Simulation summary

## Ag (Fm-3m)
DFT (r2SCAN) results
cell volume per atom: 17.3 Å3/atom
experiment: volume = 17.05 Å³/atom (293 K, diffraction)

## Sc2GaAlO6 (R3), +0.75% shear strain between [0001] and [1-100]
DFT (PBEsol) results
remark: doubtful
electron effective mass: 2.37 m_e

## Na2ScBiSb (P4/nmm, No. 129), 1.5 GPa
rVV10 results
calculated electronic band gap: 0.00 eV

## ordered Hf0.5Zr0.5S2 (P2/m, No. 10)
PBE+D3(BJ) results
calculated electronic band gap: 0.71 eV

## InBiPI, nanosheet
DFT (PBEsol) results
⟨d_NN⟩: 2.859 angstrom
height difference Δz between the highest and lowest atoms: 5.029 angstrom
unit-cell parameter a: 4.080 angstrom
⟨d⟩ from the I site to its 3 NNs: 3.055 angstrom

## ZnSiN2 (P3m1, No. 156), (0001)-plane biaxial strain: +2.25%
PBE0@PBE results
calculated electronic band gap: 2.55 eV

## HfZrTi2N4 (Pmmm, No. 47), (010)-plane biaxial strain: -0.8%
DFT (PBE) results
cell volume per atom: 10.8 Å3/atom

## Y2TaNbO8 (C2, No. 5)
HSE06@PBE results
calculated electronic band gap: 5.64 eV